We ran DFT (PBE) on gamma-MoC (P-6m2) (+1.5% [11-20] uniaxial strain) and found that its atomic volume is 10.5 Å3/atom.

We ran GFN1-xTB (tight binding) on cubic InP (F-43m) (+0.75% [001] uniaxial strain) and found that its atomic volume is 26.7 Å3/atom. In experiments on unstrained InP (F-43m), the volume is 25.03 Å³/atom (diffraction).

We ran MACE-MPA-0 (machine-learned potential) on fluorite-type NbH₂ (Fm-3m) and found that its atomic volume is 7.9 Å3/atom. Experiment gives it a volume of 7.92 Å³/atom (diffraction).

When half-Heusler MgPdSb (F-43m) is calculated with DFT (LDA), the atomic volume is 19.9 Å3/atom.

When stishovite (SiO₂) (at 8 GPa) is calculated with BKS (force field), the atomic volume is 7.5 Å3/atom. Experiment gives SiO2 (P42/mnm) at ambient pressure a volume of 7.75 Å³/atom (diffraction).

When zinc-blende ZnSe (F-43m) is calculated with DFT (r2SCAN), the atomic volume is 22.7 Å3/atom. In the lab, it shows a volume of 22.76 Å³/atom (diffraction).

We ran DFT (PBE) on B1 HfC and found that its atomic volume is 12.5 Å3/atom.

When hexagonal diamond Si (P63/mmc) is calculated with DFT (PBE), the atomic volume is 20.4 Å3/atom. Experiment gives Si (Fd-3m) a volume of 20.02 Å³/atom (298 K, diffraction).

When K₄ZnAs₂ (R-3m) (at 1.5 GPa) is calculated with DFT (r2SCAN), the atomic volume is 33.8 Å3/atom. Experiment gives K4ZnAs2 (R-3m) at ambient pressure a volume of 36.67 Å³/atom (293 K, diffraction).

When SnGeSSe (R3m) (+1.5% (0001) biaxial strain) is calculated with RPBE, the atomic volume is 26.8 Å3/atom.

When cubic diamond (C) (at 6 GPa) is calculated with DFT (PBE), the atomic volume is 5.6 Å3/atom. In experiments on C (Fd-3m) at ambient pressure, the volume is 5.67 Å³/atom (293 K, diffraction).

We ran DFT (PBEsol) on zincblende CdSe (F-43m) (at 3 GPa) and found that its atomic volume is 26.7 Å3/atom. In the lab, CdSe (P63mc) at ambient pressure shows a volume of 28.05 Å³/atom (diffraction).

When B1 PbSe is calculated with PET-MAD-S 1.6 (machine-learned potential), the atomic volume is 29.6 Å3/atom. Measurements on it find a volume of 28.71 Å³/atom (diffraction).

We ran DFT (r2SCAN) on AlB2-type TaB₂ (P6/mmm) and found that its atomic volume is 9.1 Å3/atom. In experiments on it, the volume is 8.90 Å³/atom (diffraction).

When CuAl₃ (P4/mmm) is calculated with SevenNet-l3i5 (machine-learned potential), the atomic volume is 15.0 Å3/atom.

When rocksalt BaS (Fm-3m) is calculated with DFT (LDA), the atomic volume is 31.0 Å3/atom. In experiments on BaS (Fm-3m), the volume is 32.58 Å³/atom (diffraction).